DFT-r2SCAN predicts that neutral B in an interstitial position in cubic Laves phase Zn₂Hf (24-atom host supercell, Zn-rich regime) has a defect formation energy of 1.38 eV. DFT-PBE gives the (111) surface of NiSi2 [Fm-3m] (9.3 Å film) a density of states N(E) averaged over approximately EF ± 0.2 eV of 0.303 states/eV per atom. DFT-PBEsol predicts that an As-for-Sn substitution in Si₂GeSn [P4̄m2, no. 115] (1/8 substitution) has an energy of substitution of 0.29 eV. MACE-MPA-0 (machine-learned potential) predicts that a neutral Ga monovacancy (next to 1 N) in Ga₂NP [P3m1, no. 156] (36-atom cell, μi = μi(pure element)) has a defect formation energy of 1.96 eV. optB88-vdW gives C [Fd3̄m, no. 227] a cell volume per atom of 5.7 Å3/atom. Measurements on it find a volume of 5.67 Å³/atom (diffraction). DFT-PBEsol predicts that Al₈Ti₃ [C2/m, no. 12] has a density of states N(E) averaged over approximately EF ± 0.4 eV of 0.545 states/eV per atom. r²SCAN+D3(BJ) gives a P-for-S substitution (site 2 of 4) in MoW₃S₄Te₄ [Pm, no. 6] (1/8 substitution) a density of states N(E) averaged over approximately EF ± 0.4 eV of 0.235 states/eV per atom. PBE0@PBE predicts that a neutral Te-on-Se antisite (site 3 of 6) in MoW₃Se₆Te₂ [P3m1, no. 156] (36-atom supercell) has a calculated largest energy gap near the Fermi level of 1.499 eV and a calculated gap between the highest occupied and lowest unoccupied levels of 1.499 eV. DFT-PBE predicts that the (010) surface of CuGaSeTe [Cc] (4.2 Å film) has an ionization energy of 5.25 eV. DFT-PBEsol gives rock-salt CsCl [Fm-3m] a heat of formation of -2.03 eV per atom. Experiment gives CsCl (Pm-3m) a formation enthalpy of -443.04 kJ/mol (298 K). DFT-PBEsol predicts that rutile TiO₂(100) surface [P4₂/mnm, no. 136] (13.9 Å thick) (remark: doubtful: it includes the strain energy of another functional's geometry) has an E_surf of 0.81 J m⁻². When TiO2 (rutile, P42/mnm) is measured, the mean surface energy is 2.2 J/m² (anhydrous surface). PW91 predicts that a Fe-for-Co substitution in NiCoMnHf [F4̄3m, no. 216] (x_Fe = 25%) has a density of states N(E) averaged over approximately EF ± 0.4 eV of 0.834 states/eV per atom, a spin polarization near the Fermi level of -14.82 %, a net spin magnetization integrated over the cell of 17.07 μB and a largest local spin magnetic moment μ_spin of 3.139 μB. PBE+D3(BJ) gives InSe [R3m] a CBM effective mass of 0.07 m_0. Experiment gives InSe (R3m) an electron mass of 0.138 m_e (gamma polytype, rhombohedral, in the basal plane, cyclotron mass measurement). PET-MAD-S 1.6 (machine-learned potential) gives C40 NbGe₂ a polycrystalline shear modulus in the Voigt-Reuss-Hill approximation of 115.7 GPa, a Hill Young's modulus EH of 271.3 GPa, an elastic constant C11 of 266.0 GPa, an elastic constant C12 of 38.19 GPa, an elastic constant C13 of 76.48 GPa and an elastic constant C33 of 347.6 GPa. WC predicts that Sn₂CdTe₃ [P3̄m1, no. 164] (remark: doubtful) has a density of states N(E) averaged over approximately EF ± 0.2 eV of 0.099 states/eV per atom. DFT-PBEsol gives the (10-10) surface of δ-AuSn [P63/mmc] (15.0 Å film) a workfunction of 4.25 eV. vdW-DF-C09 predicts that Ti₅ZrN₆(100) surface [C2/m, no. 12] (6.4 Å thick) (remark: doubtful: it includes the strain energy of another functional's geometry) has an E_surf of 2.05 J m⁻². r²SCAN+rVV10 gives Pt2Mo-type Ni₂V(001) surface (15.0 Å thick) a workfunction of 5.01 eV. DFT-PBEsol predicts that an In-for-Ge substitution (site 1 of 2) in Ge₂STe [Cm, no. 8] (1/18 substitution) has a unit cell dimension a of 7.152 Å, a b lattice parameter of 3.969 Å, a c-axis lattice parameter of 6.873 Å, an average distance from the dopant site to its 6 nearest neighbors of 2.918 Å and a relative change in volume per atom of -0.171 %. DFT-r2SCAN gives Sc substituting for Hf in Hf2Ag [I4/mmm] (10% Sc) a unit cell dimension a of 3.189 Å, a c-axis lattice parameter of 12.02 Å, an average distance from the dopant site to its 12 nearest neighbors of 3.087 Å and a relative change in volume per atom of 0.207 %. DFT (LDA) gives MnHfFe₄O₈ [F4̄3m, no. 216] (remark: not the ground state) a density of states N(E) averaged over approximately EF ± 0.4 eV of 0.844 states/eV per atom, a spin polarization near the Fermi level of -29.73 % and a largest local spin magnetic moment μ_spin of 3.787 μB. DFT-PBE predicts that SnPb₄S₃Te₂ [I4mm, no. 107] (remark: without LO-TO splitting) has a highest-frequency Γ mode without LO–TO splitting of 203 cm^-1. optB86b-vdW gives Fe₂MoB₄ [Immm, no. 71] a net spin moment of 0.19 μB per atom. PET-OMat-S (machine-learned potential) predicts that a neutral Mg monovacancy (site 2 of 4) in SnMg₄GeSi₂N₈ [P1, no. 1] (32-atom cell, μi = μi(pure element)) has a defect formation energy of 6.33 eV.